A film with its surfaces parallel to the (11-20) planes of Bi (about 9 Å thick, with Sn for the outermost Bi) was studied in DFT-PBEsol, where its DOS near EF (about ±0.2 eV) equals 0.641 states/eV per atom.
A V_Ge^{0} center in ordered Ge1.5Si1.5N4 in P-6, #174 (42-atom cell, from the pure elements) was studied in DFT-PBE (remark: doubtful: it includes the strain energy of another functional's geometry), where its defect formation energy equals 8.66 eV.
Within MACE-MPA-0 (machine-learned potential), Pd5PtGe3 in Amm2, #38 (remark: without LO-TO splitting) is found to have a highest phonon wavenumber at q = 0 (without LO–TO splitting) of 232 cm-1.
Within WC, an In_Ge center (next to 1 Ge and 3 Si) in ordered Ge0.4Si0.6 in C2/m, #12 (1 in 12) (remark: doubtful: it includes the strain energy of another functional's geometry) is found to have a ΔE_sub of 0.97 eV.
Within MACE-MPA-0 (machine-learned potential), the (110) facet of ordered CsBr0.5I0.5 in P4/mmm, #123 (6.2 Å film) is found to have a surface formation energy of 0.15 J/m2.
An As_Se^{0} center in Tl3AsSe3 in R3m, #160 (28-atom cell, from the pure elements) was studied in DFT (r2SCAN), where its defect formation energy equals 1.68 eV.
Within SCAN, a Mn_Cu center (site 2 of 2) in kesterite Cu2ZnSnS4 (under -0.8% of biaxial strain in the (001) plane, 25% Mn) is found to have a cell spin magnetic moment of 4.094 μB and a maximum spin magnetic moment on a single atom of 4.123 μB.
Within vdW-DF-cx, CaZn2Cu3 in Cmmm, #65 is found to have a DOS near EF (about ±0.4 eV) of 0.434 states/eV per atom.
The (10-10) surface of NiMn in R-3m (7.7 Å film) was studied in DFT-PBE (remark: doubtful: it includes the strain energy of another functional's geometry), where its surface formation energy equals 3.13 J/m2.
A V_Te^{0} center in PtSeTe in P3m1, #156 (27-atom cell) was studied in DFT-PBEsol, where its DOS near EF (about ±0.4 eV) equals 0.416 states/eV per atom.
Al3Cu in Pm-3m, #221 was studied in DFT-PBEsol, where its DOS near EF (about ±0.4 eV) equals 0.358 states/eV per atom, its orientationally averaged unscreened plasma frequency equals 10.54 eV and its ρ0λ averaged over transport directions equals 6.076 10⁻¹⁶ Ω m².
The (11-20) facet of InGaAlP3 in P3m1, #156 (6.0 Å film) was studied in DFT-PBE, where its electron affinity χ equals 4.81 eV.
Within MACE-MPA-0 (machine-learned potential), ordered InAl0.5Ga0.5O3 in Pm, #6 is found to have a transverse wave speed cT in a polycrystalline solid of 3.514 km/s and a θD from the mean sound velocity of 516.6 K.
Within DFT (r2SCAN), SnGe2Si9 in P31m, #157 is found to have a bulk elastic modulus of 86 GPa.
A Hg_Ga center in ordered Al0.5Ga0.5CuO2 in P-3m1, #164 (1 in 4) was studied in hybrid DFT (HSE06), where its theoretical widest band gap in the vicinity of the Fermi level equals 1.907 eV, its theoretical E_LUMO − E_HOMO equals 0.000 eV, its cell spin magnetic moment equals 1 μB and its maximum spin magnetic moment on a single atom equals 0.109 μB. Experimentally, undoped Al0.5Ga0.5CuO2 (alloy, R-3m) has a band gap of 2.84 eV (optical absorption).
The (110) facet of cubic Na3Bi (5.4 Å film) was studied in MS2 (remark: doubtful: the gap is so narrow that the bands may be crossed or inverted), where its theoretical electronic band gap equals 0.10 eV. Experiment gives Na3Bi (P63/mmc) a band gap of 0.3 eV (film, 2 layers, 5 K, scanning tunnelling spectroscopy).
The (110) facet of TiVFe2 in P4/mmm, #123 (4.1 Å film) was studied in DFT-PBEsol, where its geometric slab thickness excluding atomic radii equals 2.194 Å.
A S_P center in ordered Ga0.25Al0.75P0.5Sb0.5 in P-4m2, #115 (1 in 8) was studied in DFT-PBE, where its ΔE_sub equals 0.29 eV.
GeSiN2O in P21, #4 was studied in DFT-PBE, where its formation energy per atom equals -1.05 eV/atom.
The (001) surface of TiO2(B) in C2/m (12.5 Å film) was studied in DFT-PBEsol, where its surface formation energy equals 0.57 J/m2. Experiment gives TiO2 (rutile, P42/mnm) a mean surface energy of 2.2 J/m² (anhydrous surface).
Within DFT-PBE, AgCu3O2 in R-3m, #166 is found to have a theoretical direct band gap of 0.799 eV.
Within PBE0, Ni3Zn2O8 in P63mc, #186 is found to have a theoretical widest band gap in the vicinity of the Fermi level of 2.535 eV and a theoretical E_LUMO − E_HOMO of 2.535 eV.
Within HSE06@PBE, a sheet of Cd2AsPSe6 in R3 (2 layers) is found to have a theoretical electronic band gap of 1.79 eV.
wolframite-type ScTaO4 was studied in hybrid DFT (HSE06), where its theoretical widest band gap in the vicinity of the Fermi level equals 5.830 eV and its theoretical E_LUMO − E_HOMO equals 5.830 eV.